DFT results

CdHgTe₃Zn [Imm2] by Stillinger-Weber (force field) → mean atomic volume 31.9 Å³/atom
SSeTi [P3m1] by PBE+D3(BJ) → mean atomic volume 19.3 Å³/atom
WC-type NV by PW91 → mean atomic volume 8.6 Å³/atom [expt.: NV (Fm-3m): volume 8.82 Å³/atom (293 K, diffraction)]
HfS₄Ti [P3̄m1], uniaxial [0001] strain of -1.2% by optB88-vdW → mean atomic volume 20.6 Å³/atom